Computed values

At the PBEsol level, SrCa2O3 in P-3m1 shows a bulk elastic modulus of 107 GPa. Measurements on SrF2 (Fm-3m) find a bulk modulus of 71.4 GPa (at 298 K, by ultrasonic pulse superposition, on a single crystal). According to r2SCAN, cubic strontium fluoride in Fm-3m has a bulk elastic modulus of 75 GPa. According to PBEsol, CaNi4GeP2 in P4/mmm has a bulk elastic modulus of 145 GPa. According to PET-MAD-S 1.6 (machine-learned potential), Sc3Zn2Al in P-3m1 has a bulk elastic modulus of 73 GPa.